Computed values

Q: What does PBEsol give for SnSi6C2Ge5 in R3m?
A: The mean atomic volume is 18.8 A^3/atom.

Q: What does PBEsol give for HfSi3C4 in P-4m2?
A: The mean atomic volume is 11.6 A^3/atom.

Q: What does PBEsol give for YNi2In in P63/mmc?
A: The mean atomic volume is 17.1 A^3/atom.

Q: What does HSEsol give for Sr8SbAs3 in Amm2?
A: The mean atomic volume is 33.0 A^3/atom.

Task: estimate the PET-OMat-S (machine-learned potential) result for Ba2LaRuO6 in R-3 (+1% uniaxial strain along [11-20]) (remark: not the ground state).
Answer: mean atomic volume 16.1 A^3/atom
When unstrained Ba2LaRuO6 (P-1) is measured, the volume is 15.59 Å³/atom (diffraction).

Task: estimate the PBEsol result for Cd4SSeTe2 in R3m.
Answer: mean atomic volume 30.1 A^3/atom

Task: estimate the rMS-RPBEl result for ZrMoP in P-62m.
Answer: mean atomic volume 15.9 A^3/atom

Q: What does r2SCAN+D3(BJ) give for CaTaIr2Al in I-4m2?
A: The mean atomic volume is 19.0 A^3/atom.

Q: What does PET-OMAD-S (machine-learned potential) give for Li2O in P4_2/mnm?
A: The mean atomic volume is 9.3 A^3/atom.
Measurements on Li2O (Fm-3m) find a volume of 8.18 Å³/atom (diffraction).

Task: estimate the vdW-DF3-opt2 result for VSn in P6/mmm.
Answer: mean atomic volume 19.6 A^3/atom

Task: estimate the PBEsol result for Ag3AuAl in Cm.
Answer: mean atomic volume 16.4 A^3/atom

Q: What does LDA give for Hg2Al in P2_1/m?
A: The mean atomic volume is 20.6 A^3/atom.

Q: What does MACE-MPA-0 (machine-learned potential) give for CoPd5GeSi2 in Amm2?
A: The mean atomic volume is 14.2 A^3/atom.

Task: estimate the r2SCAN+SOC result for Ru2Pt in I4/mmm.
Answer: mean atomic volume 14.1 A^3/atom

Task: estimate the HISS result for GaIn4As5 in Cm.
Answer: mean atomic volume 26.7 A^3/atom

Task: estimate the optB86b-vdW result for KRbTiF4Cl2 in Cm (remark: doubtful: it relaxed to a cell whose proportions differ from the given one's by over 8%).
Answer: mean atomic volume 19.7 A^3/atom

Task: estimate the r2SCAN result for HgTe in P4_2/mnm.
Answer: mean atomic volume 37.6 A^3/atom
When HgTe (F-43m) is measured, the volume is 33.50 Å³/atom (diffraction).

Task: estimate the sX-LDA result for AlSb in P4_2/mnm.
Answer: mean atomic volume 29.4 A^3/atom
As measured, AlSb (F-43m) has a volume of 28.86 Å³/atom (diffraction).

Task: estimate the MS1 result for Rh3MgIn2 in P-3m1.
Answer: mean atomic volume 15.8 A^3/atom

Q: What does r2SCAN0 give for In2Al3N5 in I-4m2?
A: The mean atomic volume is 12.1 A^3/atom.

Task: estimate the PBEsol result for Zr2TaNbGe2 in Immm.
Answer: mean atomic volume 18.2 A^3/atom

Task: estimate the r2SCAN result for Sr3Au2Mg2P4 in P-3m1.
Answer: mean atomic volume 23.2 A^3/atom

Task: estimate the LDA result for MgCdSn2Bi4 in I-4.
Answer: mean atomic volume 35.9 A^3/atom

Q: What does PBEsol give for Mg4ZnS2Te2Se in Cm?
A: The mean atomic volume is 26.3 A^3/atom.